{"formula": "Ba2NiMnO6", "sg": "P-3m1, no. 164", "xc": "r²SCAN+U", "magnetization M [Bohr magnetons per atom]": 0.00}
{"formula": "PtIn", "sg": "P6/mmm, no. 191", "xc": "r2SCAN", "formation enthalpy [eV/atom]": -0.61}
{"formula": "BaTh3Ir4", "sg": "Pmmn", "xc": "PBE", "formation enthalpy [eV/atom]": -0.76}
{"formula": "half-Heusler LiAuSb", "xc": "r2SCAN", "magnetization M [Bohr magnetons per atom]": 0.00}
{"formula": "KAuF6", "sg": "R-3, no. 148", "xc": "r2SCAN", "r2SCAN high-frequency relative permittivity": 2.52}
{"formula": "Bi2ThO5", "sg": "R-3m, no. 166", "xc": "r2SCAN", "calculated minimum direct band gap [eV]": 2.22}
{"formula": "TbPdSb2", "sg": "P4/nmm", "case": "(001) surface", "xc": "RPBE", "RPBE adsorption energy of N [eV]": 0.42}
{"formula": "ThTeS", "sg": "Pnma, no. 62", "xc": "r²SCAN+rVV10", "formation enthalpy [eV/atom]": -1.98}
{"formula": "Ba2CuHgO4", "sg": "P4/mmm, no. 123", "xc": "r2SCAN", "maximum local magnetic moment [μB]": 0.48, "magnetization [T]": 0.00, "energy of the lowest non-ferromagnetic order relative to the ferromagnetic state [meV per magnetic atom]": -52}
{"formula": "vacancy-ordered double perovskite Cs2SnCl6", "case": "(111) surface plane", "xc": "r²SCAN+rVV10", "VBM depth below vacuum [eV]": 7.11}
{"formula": "ZrPd", "sg": "Cmcm, no. 63", "xc": "r2SCAN", "formation enthalpy [eV/atom]": -0.68, "expt.": "ZrPd (Cm): formation enthalpy = -122.6 kJ/mol (high-temperature mixing calorimetry at 1400 K)"}
{"formula": "GdRuSi", "sg": "P4/nmm", "case": "(001) surface", "xc": "RPBE", "non-dissociative N2 adsorption energy with the RPBE functional [eV]": -0.26}
{"formula": "La2ScInO6", "sg": "R3", "xc": "r2SCAN", "volumetric mass density [g cm⁻³]": 6.42, "atomisation energy per atom [eV/atom]": 6.42}
{"formula": "InSnF3", "sg": "P2_12_12_1, no. 19", "xc": "optB86b-vdW", "formation enthalpy [eV/atom]": -2.10}
{"formula": "ThNH", "sg": "R-3m, no. 166", "xc": "r²SCAN+rVV10", "calculated electronic band gap [eV]": 1.98}
{"formula": "Pt2In3", "sg": "P-3m1", "case": "(01-11) surface", "xc": "PBE", "surface energy σ [J/m^2]": 0.70}